With LDA, we obtain for tetragonal Mg2TiO4 (biaxial ε∥ = -3%, (001) plane) a calculated smallest direct gap of 3.491 eV.
With HSE06@PBE, we obtain for tetragonal GeSi2 (No. 119) (+2% strain along the [001] axis, no transverse cell relaxation) a calculated smallest direct gap of 1.329 eV.
Calculations on cubic ordered Mg0.75Zn0.25O (No. 221) with PBE0 yield a calculated smallest direct gap of 5.656 eV.
With PBE+D3(BJ), we obtain for trigonal ordered In0.5Ga0.5Se (No. 156) a calculated smallest direct gap of 0.464 eV.
With GW (G0W0 from PBE), we obtain for antifluorite Mg2Ge (Fm-3m) a calculated smallest direct gap of 1.760 eV. Experiment gives it a smallest direct gap of 1.64 eV.
Calculations on orthorhombic Rb2NiTe2 (No. 71) (uniaxial [010] strain of -1%) with PBE0 yield a calculated smallest direct gap of 2.759 eV.
Calculations on HfZr3S8 (I-42m) (at 1.5 GPa) with revPBE yield a calculated smallest direct gap of 1.071 eV.
Calculations on orthorhombic perovskite MgGeO3 with HSE06@PBE yield a calculated smallest direct gap of 4.686 eV. Experimentally, MgGeO3 (Pbca) has an optical gap of 5.68 eV (polycrystal, 295 K, diffuse reflectance).
With HSEsol, we obtain for monoclinic ordered MoSe1.75Te0.25 (No. 6) (biaxial ε∥ = +3%, (001) plane) a calculated smallest direct gap of 1.450 eV.
With HSE, we obtain for cuprite Cu2O (biaxial ε∥ = +2.4%, (110) plane) a calculated smallest direct gap of 1.821 eV. In the lab, unstrained Cu2O (Pn-3m) shows a band gap of 2.2 eV (direct).
With GW (G0W0 from PBE), we obtain for cubic Na2PtH6 (No. 225) a calculated smallest direct gap of 6.545 eV.
With GGA-PBEsol, we obtain for tetragonal ordered Hf0.5Zr0.5S2 (No. 115) (in the HfVS4 lattice) a calculated smallest direct gap of 0.545 eV.
Calculations on orthorhombic CuBiSeCl2 (No. 63) with HSE yield a calculated smallest direct gap of 1.700 eV. When CuBiSeCl2 (Pnma) is measured, the band gap is 1.33 eV (powder, 300 K, diffuse reflectance).
Calculations on t-HfO2 (biaxial ε∥ = -2%, (001) plane) with GW (G0W0 from PBE) yield a calculated smallest direct gap of 6.431 eV. Experimentally, unstrained HfO2 (monoclinic, P21/c) has a smallest direct gap of 5.61 eV (powder, 300 K, diffuse reflectance).
With GW (G0W0 from PBE), we obtain for tetragonal TiO2 (No. 137) (in the ZrO2 lattice) a calculated smallest direct gap of 3.159 eV. As measured, unstrained TiO2 (anatase, I41/amd) has a smallest direct gap of 3.5 eV.
With r²SCAN, we obtain for orthorhombic HfZr2TiO8 (No. 21) (uniaxial [100] strain of -3%) a calculated smallest direct gap of 3.499 eV.